hybrid DFT (HSE06) gives Zr$_6$Si$_2$O$_{15}$F [P1, No. 1] (middle pair) a theoretical widest gap near the Fermi level of 4.289 eV, a theoretical gap between filled and empty levels of 0.955 eV, a net spin moment of the cell of 0.000 μB, a largest spin moment on one atom of 0.478 μB and an interaction energy of the pair (negative for attraction) of -0.136 eV.
hybrid DFT (HSE06) gives Zn$_2$HgS$_3$ [R3, No. 146] a theoretical widest gap near the Fermi level of 2.027 eV and a theoretical gap between filled and empty levels of 2.027 eV.
DD-r2SCANH predicts that Na substituting for Cu in chalcopyrite CuBSe2 [I-42d] (1 in 8) has a theoretical widest gap near the Fermi level of 2.326 eV and a theoretical gap between filled and empty levels of 2.326 eV.
hybrid DFT (HSE06) predicts that Cu$_2$SrBaS$_2$F$_2$ [P4mm, No. 99] has a theoretical widest gap near the Fermi level of 2.933 eV and a theoretical gap between filled and empty levels of 2.933 eV.
When Y3CuGeS7 (P63) is measured, the band gap is 2.12 eV (hexagonal, approximate value). hybrid DFT (HSE06) gives Y3CuGeS7 [P63] a theoretical widest gap near the Fermi level of 2.903 eV and a theoretical gap between filled and empty levels of 2.903 eV.
As measured, NbScO4 (P2/c) has an optical gap of 4.8 eV (from a fit with excitons, not a Tauc plot, at room temperature, by diffuse reflectance, on a powder). HISS gives Ba substituting for Sc (Ba$_\text{Sc}$) in wolframite-type NbScO$_4$ [P2/c, No. 13] (1 in 4) (remark: doubtful) a theoretical widest gap near the Fermi level of 2.885 eV.
hybrid DFT (HSE06) predicts that Cs2AgF5 [P4/mmm] has a theoretical widest gap near the Fermi level of 3.732 eV and a theoretical gap between filled and empty levels of 1.462 eV.
HLE16 predicts that I substituting for Te (I$_\text{Te}$) in Mo$_2$W$_2$S$_7$Te [Pm, No. 6] (1 in 4) has a theoretical widest gap near the Fermi level of 0.966 eV and a theoretical gap between filled and empty levels of 0.000 eV.
hybrid DFT (HSE06) gives Bi substituting for Te (Bi$_\text{Te}$) in GaZn$_2$CuTe$_4$ [I$\bar{4}$2m, No. 121] (1 in 16) a theoretical widest gap near the Fermi level of 1.163 eV and a theoretical gap between filled and empty levels of 0.000 eV.
GW (G0W0 from r2SCAN) gives a neutral Te-on-Se antisite defect (Te$_\text{Se}$) in Ca$_4$Te$_3$Se [Pm$\bar{3}$m, No. 221] (32-atom cell) a theoretical widest gap near the Fermi level of 2.953 eV and a theoretical gap between filled and empty levels of 2.953 eV.
When undoped MgTe (zincblende, F-43m) is measured, the band gap is 3.4 eV (direct, low temperature). HSE12 predicts that In substituting for Mg (In$_\text{Mg}$) (site 1 of 3) in MgTe [R3m, No. 160] (1 in 21) has a theoretical widest gap near the Fermi level of 1.935 eV, a theoretical gap between filled and empty levels of 0.659 eV, a net spin moment of the cell of 1 μB and a largest spin moment on one atom of 0.261 μB.
GW (G0W0 from HSE06) gives B$_6$P$_5$Sb [Cm, No. 8] a theoretical widest gap near the Fermi level of 1.251 eV and a theoretical gap between filled and empty levels of 1.251 eV.
hybrid DFT (HSE06) predicts that a neutral B-on-Mn antisite defect (B$_\text{Mn}$) in SrB$_2$MnO$_6$ [R$\bar{3}$, No. 148] (40-atom cell) has a theoretical widest gap near the Fermi level of 2.363 eV, a theoretical gap between filled and empty levels of 0.332 eV, a net spin moment of the cell of 8 μB and a largest spin moment on one atom of 2.968 μB.
Experiment gives undoped SnPSe3 (Pc) a band gap of 2.0 eV (77 K). HSE12 gives Te substituting for Se (Te$_\text{Se}$) (site 6 of 6) in SnPSe$_3$ [Pc, No. 7] (4.17% Te) (remark: doubtful: the cells may differ in a second way, such as a distortion that only some of them made, so their differences needn't come from the stated change) a theoretical widest gap near the Fermi level of 2.073 eV and a theoretical gap between filled and empty levels of 2.073 eV.
HSEsol gives Sb substituting for P (Sb$_\text{P}$) (site 2 of 5) in a sheet of AsP$_5$ (1 in 25) a theoretical widest gap near the Fermi level of 1.387 eV and a theoretical gap between filled and empty levels of 1.387 eV.
DFT (r2SCAN) gives Li substituting for Cd in double perovskite Ba2CdWO6 [Fm-3m] (1 in 4) a theoretical widest gap near the Fermi level of 3.470 eV and a theoretical gap between filled and empty levels of 0.000 eV.
hybrid DFT (HSE06) predicts that a neutral Na vacancy (site 1 of 2) in Na2CaSnBr6 [R3] (30-atom cell) has a theoretical widest gap near the Fermi level of 3.288 eV, a theoretical gap between filled and empty levels of 0.773 eV, a net spin moment of the cell of 1 μB and a largest spin moment on one atom of 0.294 μB.
BLYP gives Cu substituting for Si (Cu$_\text{Si}$) in tetragonal SiS$_2$ (1 in 8) a theoretical widest gap near the Fermi level of 2.780 eV and a theoretical gap between filled and empty levels of 0.000 eV.
DD-RSH-CAM predicts that Bi substituting for Te (Bi$_\text{Te}$) in AlCd$_2$AgTe$_4$ [I$\bar{4}$2m, No. 121] (1 in 16) has a theoretical widest gap near the Fermi level of 0.696 eV, a theoretical gap between filled and empty levels of 0.296 eV, a net spin moment of the cell of 1 μB and a largest spin moment on one atom of 0.315 μB.
DFT (r2SCAN) gives a neutral Ga-on-Ti antisite defect (Ga$_\text{Ti}$) in Ti$_2$Ga$_2$O$_7$ [P2$_1$/c, No. 14] (44-atom cell) a theoretical widest gap near the Fermi level of 3.449 eV and a theoretical gap between filled and empty levels of 0.000 eV.
hybrid DFT (HSE06) predicts that Si substituting for In (Si$_\text{In}$) in Al$_2$In$_2$AsSb$_3$ [C2, No. 5] (1 in 8) has a theoretical widest gap near the Fermi level of 0.711 eV and a theoretical gap between filled and empty levels of 0.000 eV.
As measured, RbLaS2 (R-3m) has a band gap of 3.84 eV (doped, band edge in photoluminescence excitation). DFT (LDA) gives RbLaS₂ [R3̄m] a theoretical widest gap near the Fermi level of 2.453 eV and a theoretical gap between filled and empty levels of 2.453 eV.
B1WC gives a neutral Zr vacancy in CuZrI6 [C2] (32-atom cell) (remark: doubtful) a theoretical widest gap near the Fermi level of 0.818 eV.
RS-DDH predicts that delafossite AlCuO$_2$ [R$\bar{3}$m, No. 166] has a theoretical widest gap near the Fermi level of 3.743 eV and a theoretical gap between filled and empty levels of 3.743 eV.
hybrid DFT (HSE06) predicts that HgCN$_2$ [P2$_1$/c, No. 14] has a theoretical widest gap near the Fermi level of 2.989 eV and a theoretical gap between filled and empty levels of 2.989 eV.
DD-RSH-CAM+SOC predicts that Cu$_2$RbI$_3$ [Pnma, No. 62] has a theoretical widest gap near the Fermi level of 4.506 eV and a theoretical gap between filled and empty levels of 4.506 eV.
hybrid DFT (HSE06) gives Al substituting for Sn in Cd3SnSe4 [I-42m] (1 in 4) a theoretical widest gap near the Fermi level of 0.864 eV and a theoretical gap between filled and empty levels of 0.000 eV.
Measurements on undoped BN (cubic, F-43m) find a band gap of 6.4 eV. BLYP gives C substituting for N in BN [F-43m] (1 in 27) (remark: doubtful: the moment doesn't fit the electron count, so bands are partly filled on this k-mesh) a theoretical widest gap near the Fermi level of 4.468 eV and a theoretical gap between filled and empty levels of 0.000 eV.
HSEsol gives a neutral In vacancy in ScIn2AlN4 [R-3m] (32-atom cell) (remark: doubtful: the moment doesn't fit the electron count, so bands are partly filled on this k-mesh) a theoretical widest gap near the Fermi level of 2.388 eV, a theoretical gap between filled and empty levels of 0.000 eV, a net spin moment of the cell of 2.011 μB and a largest spin moment on one atom of 0.242 μB.
HSE06+D3(BJ) gives HfSn3S6Se2 [P3m1] a theoretical widest gap near the Fermi level of 1.136 eV and a theoretical gap between filled and empty levels of 1.136 eV.
AM05 predicts that a neutral O interstitial in Ag3BrI2 [Cm] (30-atom cell) has a theoretical widest gap near the Fermi level of 1.235 eV and a theoretical gap between filled and empty levels of 1.235 eV.
B3LYP predicts that epsilon-VPO$_5$ [Cc, No. 9] has a theoretical widest gap near the Fermi level of 3.484 eV and a theoretical gap between filled and empty levels of 3.484 eV.